Computed values

Ti₂VPd₃Ge₃ (space group Amm2, No. 38) by LDA (remark: not the ground state; doubtful) -> mean density of states in a window of roughly ±0.2 eV centred on EF 0.703 states/eV per atom
Ba₃SeO₆ (space group R-3, No. 148) by PBEsol (remark: doubtful) -> hole eff. mass (directional harmonic avg.) 3.783 m_0
LaAgGa₂ (space group R-3m, No. 166) by PBEsol (remark: without LO-TO splitting) -> maximum zone-center phonon frequency (no LO-TO splitting) 187 cm⁻¹
SnSi₇ (space group Cm, No. 8) by r2SCAN -> lowest zone-centre optic mode frequency (negative when imaginary) 77.06 cm⁻¹
TiZrGe (space group Ima2, No. 46), cell parameters taken from TiNbGe by HSE06 -> mean density of states in a window of roughly ±0.2 eV centred on EF 0.329 states/eV per atom
Mg₂PbSnS₄ (space group P2/m, No. 10) by PBEsol (remark: doubtful) -> ε(0) 49.9
Li₃Sc₃Ag₃AlGa₂ (space group Imm2, No. 44) by WC (remark: doubtful: it includes the strain energy of another functional's geometry) -> energy of mixing ΔE_mix (reference states: LiScAgAl and LiScAgGa, both in space group F-43m) 0.171 meV atom⁻¹
2H-CrS2 (space group P63/mmc), +5.4% shear strain between [11-20] and [0001] by TASK -> calculated direct band gap 1.119 eV
CuInGeS4 (space group I-4), +3% biaxial strain in the (100) plane, other dimensions held by PBEsol (remark: doubtful) -> ε(0) 10.9
LaIn3Cu4O8 (space group R-3m) by PBEsol (remark: doubtful) -> hole eff. mass (directional harmonic avg.) 2.801 m_0
CsAlSe₂ (space group Ama2, No. 40), cell parameters taken from CsAlTe₂ by PBEsol -> lowest zone-centre optic mode frequency (negative when imaginary) 12.42 cm⁻¹, average high-frequency dielectric constant 3.339, n_avg (long-wavelength limit, mean over directions) 1.827
Ba₂CdTeO₆ (space group R-3, No. 148), under biaxial strain of +1.2% in the (0001) plane by r2SCAN+D3(BJ)-ATM -> ε(0) 16.9
CdSiP₂ chalcopyrite by PET-OMAD-S (machine-learned potential) -> bulk modulus B0 81 GPa [expt.: bulk modulus 97 GPa (chalcopyrite)]
Cd₅SSe₂Te₂ (space group I4mm, No. 107) by v2-sregTM -> calculated electronic band gap 0.00 eV
CoPt₃ (space group I4/mmm, No. 139) by WC -> mean density of states in a window of roughly ±0.2 eV centred on EF 1.317 states/eV per atom, average vF 3.093 10⁵ m/s, spin polarization P close to the Fermi level -21.02 %, highest spin moment of any atom 1.947 Bohr magnetons [expt.: CoPt3 (Pm-3m): ordered moment 1.64 μB (for Co, polarized neutron diffraction)]
KPtO₆I (space group P312, No. 149) by r2SCAN0 -> calculated direct band gap 4.924 eV
Cu₂TlAlS₄ (space group I-4, No. 82) by HSEsol -> calculated electronic band gap 1.34 eV
infinite-layer CaCuO₂, under biaxial strain of +1.6% in the (110) plane by PBEsol+DMFT -> calculated electronic band gap 0.00 eV [expt.: unstrained CaCuO2 (P4/mmm): band gap 1.5 eV]
Pb₃Hg₂SSe₄ (space group R3m, No. 160) by HSE06 -> cell volume per atom 34.4 Å3/atom
Li2MgGeTe4 (space group I-4), -1% biaxial strain in the (001) plane by r2SCAN (remark: without LO-TO splitting) -> maximum zone-center phonon frequency (no LO-TO splitting) 330 cm⁻¹
RbBiCl₃F (space group Cm, No. 8) by r2SCAN (remark: doubtful) -> hole eff. mass (directional harmonic avg.) 2.370 m_0
Cu₂Co₂PtNi (space group P4/mmm, No. 123), under biaxial strain of +0.5% in the (001) plane by PBEsol -> mean density of states in a window of roughly ±0.2 eV centred on EF 1.129 states/eV per atom, spin polarization P close to the Fermi level -68.57 %, highest spin moment of any atom 1.717 Bohr magnetons, E(ε) − E(0) 0.440 meV atom⁻¹, average in-plane stress (tensile positive) 1.044 GPa
SnSi₃ (space group Cm, No. 8), under biaxial strain of -1.5% in the (001) plane by r2SCAN (remark: without LO-TO splitting) -> maximum zone-center phonon frequency (no LO-TO splitting) 504 cm⁻¹
MgBe₃S₂Te₂ (space group R3m, No. 160) by PBEsol -> cell volume per atom 20.2 Å3/atom